Simulation summary

RhAg2 in I4/mmm by DFT-PBEsol -> theoretical VBM–CBM gap 0.0 eV
CsLiPdF6 in P312 by DFT-r2SCAN -> volume 17 Å³/atom
ScInF4 in C2/c by DD-RSH-CAM -> theoretical VBM–CBM gap 4.8 eV
Nb4MoWC2N4 in Cm by PET-MAD-S 1.6 (machine-learned potential) -> E_form -0.8 eV per atom
Cs2SnBr4I2 in I4/mmm by DFT-PBEsol (remark: doubtful) -> direction-averaged optical dielectric constant 4.155, directionally averaged long-wavelength refractive index 2.038
Ta3Cu2 in I4/mmm by SevenNet-0 (machine-learned potential) -> bulk modulus 201 GPa
Cu6SnWSe4S4 in Imm2, +2.4% biaxial strain in the (010) plane, other dimensions held by DFT-r2SCAN -> lowest Γ-point phonon frequency excluding acoustic modes (imaginary reported as negative) 51.97 1/cm
HgMgS2 in P3m1 by DFT-PBEsol -> density ρ 4.998 g cm⁻³, average nearest-neighbor distance ⟨dNN⟩ 2.479 angstrom, lattice constant a 4.099 angstrom, cell parameter along the c axis 6.599 angstrom, average nearest-neighbor distance at the 4-coordinate Mg site 2.462 angstrom
Cd2Zn3Se3Te2 in R3m by DFT-r2SCAN -> electron effective mass m* 0.10 m_e
Ag2TlBiCl6 in R3 by DFT-HSE06 -> theoretical direct gap Eg,dir 4.037 eV
Ti3Co in Immm, +4.5% shear strain between [100] and [001] by DFT-HSE06 -> theoretical VBM–CBM gap 0.0 eV; vs experiment: unstrained Ti3Co (phase not stated): band gap 0 eV (a metal, no gap)
LiRhSe2 in P-3m1 by DFT (LDA) -> theoretical VBM–CBM gap 0.4 eV
Li3LaSb2 in P-3m1, on the lattice of Li3LaBi2 by DFT-r2SCAN (remark: without LO-TO splitting) -> top zone-centre optical mode 341 1/cm
Cd6S3Se2Te in R3m by DFT-PBEsol -> polycrystalline shear modulus in the Voigt-Reuss-Hill approximation 15.41 GPa, isotropic Young's modulus in the Voigt–Reuss–Hill (VRH) scheme 42.17 GPa, elastic modulus C11 75.67 GPa, elastic modulus C12 45.06 GPa, elastic modulus C13 38.15 GPa, elastic modulus C33 85.36 GPa
CoNi2InSb in P3m1 by DFT-r2SCAN -> lattice constant a 4.116 angstrom, cell parameter along the c axis 5.205 angstrom, density ρ 8.978 g cm⁻³, average nearest-neighbor distance ⟨dNN⟩ 2.478 angstrom
Co2PtNi2 in C2/m by EAM (force field) -> lowest Γ-point phonon frequency excluding acoustic modes (imaginary reported as negative) 133.5 1/cm
hexagonal WSi2 in P6222 by SCAN -> volume 13 Å³/atom; vs experiment: WSi2 (I4/mmm): volume 13.48 Å³/atom (diffraction)
SiSn in P6_3mc, -0.5% biaxial strain in the (0001) plane by MACE-MPA-0 (machine-learned potential) (remark: without LO-TO splitting) -> top zone-centre optical mode 309 1/cm
CdY2Ag in P4/mmm, +2.4% biaxial strain in the (001) plane, other dimensions held by MACE-MPA-0 (machine-learned potential) -> strain energy 11.19 meV per atom, average in-plane stress (tensile positive) 2.818 GPa
TiSi2C3 in P3m1, +1% biaxial strain in the (10-10) plane by DFT-HSE06 -> theoretical direct gap Eg,dir 2.027 eV
VRh in Cmmm by SevenNet-0 (machine-learned potential) (remark: without LO-TO splitting) -> top zone-centre optical mode 282 1/cm
BaZrN2 in P4/nmm by DFT-PBEsol -> volume 18 Å³/atom
TiMo2Pt in P42/mmc by DFT-r2SCAN -> lattice constant a 4.993 angstrom, cell parameter along the c axis 4.994 angstrom, density ρ 11.60 g cm⁻³, average nearest-neighbor distance ⟨dNN⟩ 2.558 angstrom
CdIn4P4Se in R3m by DFT-r2SCAN -> volume 26 Å³/atom
Sr2TiZrO6 in C2/m by SOGGA (remark: doubtful) -> directionally averaged hole effective mass (harmonic mean) 1.953 m_e
MnCoAl4 in P4/mmm by PBEsol+SOC -> DOS within ~0.4 eV of EF 0.493 states/eV per atom, largest atomic spin magnetic moment 0.867 μB, magnitude of the largest atomic orbital magnetic moment 0.032 μB
Cs2Rb2IBr3 in Cm by DFT-r2SCAN -> static dielectric constant ε0 5
VRu2 in Immm by MACE-MPA-0 (machine-learned potential) -> lowest Γ-point phonon frequency excluding acoustic modes (imaginary reported as negative) 57.58 1/cm
HfSn3S3Se5 in P3m1 by rVV10 -> theoretical VBM–CBM gap 0.4 eV
ZrN in P-62m, -1.2% biaxial strain in the (0001) plane by DFT-r2SCAN -> out-of-plane strain ε⊥ for the (0001) orientation 0.683 %
HfCuPd3Zn in R3m by PET-OMat-S (machine-learned potential) -> E_form -0.4 eV per atom
BaPtP in P-6m2 by WC -> (ρλ)_ab 11.51 10⁻¹⁶ Ω m², c-axis resistivity scaling figure of merit (ρ0λ) 83.98 10⁻¹⁶ Ω m²